Simulation summary

Within r2SCAN, LiVPd₂ in P4/mmm, tetragonal is found to have a formation energy per atom of -0.3 eV/atom.
Within PBEsol, ScSnTe in P4/nmm, tetragonal is found to have a C33 of 118.1 GPa, a C44 of 27.31 GPa, a VRH Poisson's ratio of 0.257, an isotropic aggregate VP of 4.254 km/s, a transverse acoustic velocity vT in polycrystalline form of 2.434 km/s and a θD from the mean sound velocity of 278.4 K.
TiPdGe in P6₃/mmc, hexagonal was studied in PBEsol, where its lowest zone-center optical phonon frequency (negative if imaginary) equals 39.09 cm-1.
Within r2SCAN, AuAlS₂ in R3̄m, rhombohedral (biaxial ε∥ = +2%, (0001) plane) is found to have an atomic volume of 20 Å³ per atom.
Fe₃Ga in Immm, orthorhombic (uniaxial strain ∥ [010]: +1%) was studied in HSE06, where its lowest zone-center optical phonon frequency (negative if imaginary) equals 129.7 cm-1.
Within PBEsol, FeBi₂ in I4/mcm, tetragonal (remark: without LO-TO splitting) is found to have a maximum zone-center phonon frequency (no LO-TO splitting) of 127 cm-1.
Within PET-MAD-S 1.6+D3(BJ) (machine-learned potential), CsRbCd₂P₂ in P4mm, tetragonal (biaxially strained by +1.6% in the (001) plane, cell otherwise fixed) is found to have a lowest zone-center optical phonon frequency (negative if imaginary) of 63.25 cm-1.
Within HISS, RhNi2Zn3 in P4/mmm is found to have a mean density of states in a window of roughly ±0.2 eV centred on EF of 0.224 states/eV per atom.
Ta₃In in P4/mmm, tetragonal was studied in HSE06, where its θD from the mean sound velocity equals 303.4 K.
Within r2SCAN+rVV10, NbCo2Ni in P4/mmm is found to have a formation energy per atom of -0.1 eV/atom.
Within r2SCAN, zinc-blende InN (biaxial ε∥ = +2.4%, (001) plane) is found to have an atomic volume of 16 Å³ per atom. Measurements on unstrained InN (P63mc) find a volume of 15.39 Å³/atom (diffraction).
Na₂ZnGeCl₆ in R3, rhombohedral was studied in PET-OMAD-S (machine-learned potential), where its atomic volume equals 26 Å³ per atom.